Calculated properties

In experiments on bulk SrSe (Fm-3m), the smallest direct gap is 4.47 eV (single crystal, optical spectra). With rev-vdW-DF2, we obtain for rock salt strontium selenide(110) surface (Fm-3m) (thickness t = 13.2 Å) a calculated minimum direct band gap of 1.685 eV.
Calculations on As replacing Se (As(Se)) (site 4 of 8) in a sheet of GeSb4Se8Sn (with 12.5% arsenic) with DFT-LDA (remark: doubtful) yield a vacuum work function of 5.54 eV.
Calculations on a (110) film of PbSnTe2 (about 10 Å thick ({100} on the underlying cubic axes), with Ge for the outermost Sn) with PBE0@PBE yield a calculated band gap of 1.34 eV.
Calculations on the neutral Al vacancy (V(Al)) (site 1 of 3) in Al3As2In2Sb3 (Cm) (supercell size: 30 atoms, reference: pure elements) with r²SCAN (remark: doubtful) yield a formation enthalpy of 3.23 eV.
Calculations on the (100) surface of HfSnO4 (Cmmm) (6.8 Å film) with HSE06@PBE yield a calculated band gap of 3.45 eV.
With PET-OMat-S (machine-learned potential), we obtain for the (001) surface of HfWO4 (P21/c) (5.1 Å film) a specific surface energy of 1.37 J m-2.
In experiments on RhGe (Pnma), the volume is 15.01 Å³/atom (diffraction). With PET-OMat-S (machine-learned potential), we obtain for orthorhombic rhodium germanide a volume per atom of 15.5 Å3/atom.
Calculations on TaTi (Pm-3m) with optB88-vdW yield a DOS near E_F (about ±0.4 eV) of 1.808 states/eV per atom and an enthalpy of mixing ΔH_mix with respect to pure Im-3m tantalum and Im-3m titanium of 55.27 meV atom⁻¹.
With GGA-PBE, we obtain for Al4As3Sb(010) surface (Cm) (thickness t = 8.3 Å) a specific surface energy of 0.61 J m-2.
Calculations on rock salt zirconium carbide(001) surface (thickness t = 11.8 Å) with RPBE yield a DOS near E_F (about ±0.2 eV) of 0.164 states/eV per atom.
Calculations on the (100) surface of Ga3SbS4 (I4/mmm) (8.2 Å film) with DFT-LDA (remark: doubtful) yield a DOS near E_F (about ±0.2 eV) of 0.388 states/eV per atom.
With GGA-PBE, we obtain for the neutral Si vacancy (V(Si)) in CN4Si2 (Aea2) (supercell size: 28 atoms, reference: pure elements) a formation enthalpy of 11.45 eV.
Calculations on HfPtS2Se2 (Pm) with rev-vdW-DF2 yield a directionally averaged hole effective mass (harmonic mean) of 0.797 mₑ, a G_H of 22.44 GPa, a VRH Young's modulus of 56.25 GPa and a Poisson's ratio (Hill) of 0.253.
Calculations on NiZnS4 (P21/c) with GGA-PBEsol yield a volume per atom of 15.5 Å3/atom.
With HSE06@PBE, we obtain for S replacing Se (S(Se)) (next to 3 Mo) in MoSe2Te2W (P3m1) (1 out of 8) a calculated largest spacing between adjacent energy levels near the Fermi level of 1.101 eV and a calculated electronic gap between occupied and empty levels of 1.101 eV.
Calculations on Ti4VN5 (Immm) with r²SCAN yield a heat of formation of -1.82 eV atom⁻¹.
Calculations on a neutral Mg vacancy (6-fold site) in Mg2TiSiO6 (Cm) (30-atom cell) with mBJ yield a total spin moment per cell of 2 Bohr magnetons and a largest atomic spin magnetic moment of 0.658 Bohr magnetons.
Calculations on the neutral Ba vacancy (V(Ba)) (8-fold site) in Ba3GeO5 (I4/mcm) (36-atom host supercell) with DFT-LDA (remark: doubtful) yield a total spin moment per cell of 2 Bohr magnetons.
With WC, we obtain for a neutral N vacancy in In3NPSb (P3m1) (24-atom cell, from the pure elements) (remark: doubtful: it includes the strain energy of another functional's geometry) a formation enthalpy of -0.97 eV.
With GGA-PBE, we obtain for MgPb4SnSe2S4 (Pm) a volume per atom of 26.3 Å3/atom.
Calculations on the (100) surface of TiCuAl2 (Imm2) (5.5 Å film) with EAM (force field) yield a specific surface energy of 1.36 J m-2.
As measured, unstrained ZnTe (hexagonal high-temperature form, P63mc) has a = 4.31, c = 7.09 Å (high-temperature form, above 430 C). With GGA-PBE, we obtain for wurtzite zinc telluride (P63mc) (+0.8% biaxial strain in the (0001) plane) a lattice constant a of 4.395 Å and a unit-cell edge length c of 7.143 Å.
Calculations on a neutral Pd self-interstitial (Pd(i)) in Au2Pd (I4/mmm) (gold-rich, 27 atoms/cell) with GGA-PBE (remark: doubtful) yield a formation enthalpy of 5.74 eV.
Calculations on HgMgS2Se2Zn2 (Ima2) with GGA-PBEsol yield a volume per atom of 23.1 Å3/atom.
With PW91, we obtain for a neutral Nb-on-Ta antisite defect (Nb(Ta)) in Li2NbO6Ta (R3) (supercell size: 40 atoms, reference: pure elements) (remark: doubtful: it includes the strain energy of another functional's geometry) a formation enthalpy of 0.64 eV.
Calculations on In2SSe (P3m1) with HSE yield a calculated minimum direct band gap of 1.326 eV.
Calculations on the neutral N vacancy (V(N)) (site 2 of 2) in boron nitride (P-6m2) (48-atom host supercell) with DFT-LDA (remark: doubtful: the moment doesn't fit the electron count, so bands are partly filled on this k-mesh) yield a total spin moment per cell of 0.775 Bohr magnetons and a largest atomic spin magnetic moment of 0.032 Bohr magnetons.
With revPBE, we obtain for Sn3SiGe4 (P-43m) a calculated band gap of 0.00 eV.
Calculations on a 2D form of AsI6Sb (R3) (1L nanosheet) with PBE+D3(BJ) yield an E_vac − E_VBM of 6.00 eV.
Calculations on a neutral S-on-Pt antisite defect (S(Pt)) in a sheet of HfPtS6Zr (36-atom host supercell) with GGA-PBE (remark: doubtful) yield an electron affinity χ of 4.99 eV.
With PBE0, we obtain for the (100) surface of Ag2CeYSe4 (C2/m) (12.3 Å film) a largest atomic spin magnetic moment of 0.989 Bohr magnetons.
Calculations on the neutral Ta vacancy (V(Ta)) in MoS4Ta (P-6m2) (24-atom host supercell) with DFT-LDA yield a DOS near E_F (about ±0.4 eV) of 0.269 states/eV per atom.